Calculated properties

Measurements on Rh2S3 (Pbcn) at ambient pressure find a volume of 15.54 Å³/atom (diffraction). MACE-MPA-0 (machine-learned potential) predicts that Rh₂S₃ (R-3c) (P = 3 GPa) has an atomic volume of 16 Å³ per atom. DFT (PBE) predicts that InGa₃N₄ (P3m1) has an atomic volume of 13 Å³ per atom. When TaVO5 (Pnma) at ambient pressure is measured, the volume is 16.19 Å³/atom (diffraction). DFT (LDA) predicts that TaVO₅ (P2/m) (P = 5 GPa) has an atomic volume of 11 Å³ per atom. DFT (PBEsol) gives Ga3PAsSb (Imm2) an atomic volume of 24 Å³ per atom. MACE-MPA-0 (machine-learned potential) gives Sn₂GeSi₃N₈ (Pm) ((001) biaxial strain, ε = -2%) an atomic volume of 12 Å³ per atom. DFT (PBE) predicts that GeSiO₄ (Cmmm) (uniaxial [010] strain of +3%) has an atomic volume of 9 Å³ per atom. AM05 gives Zr₂SiGe₃N₈ (Cm) an atomic volume of 11 Å³ per atom. DFT (PBEsol) predicts that Cu₄BiAs₃S₄ (Pm) ((001) biaxial strain, ε = -1.6%) has an atomic volume of 20 Å³ per atom. DFT (PBEsol) gives TaNb₃VN₅ (Cm) ((001) biaxial strain, ε = -2.4%) an atomic volume of 10 Å³ per atom. GFN1-xTB (tight binding) gives B6N5Sb (Cm) an atomic volume of 8 Å³ per atom. SevenNet-0 (machine-learned potential) predicts that IrPtSi₂ (Pmn2₁) has an atomic volume of 15 Å³ per atom. DFT (PBEsol) gives TiNbN2 (P4/mmm) (-0.5% uniaxial strain along [001]) an atomic volume of 10 Å³ per atom.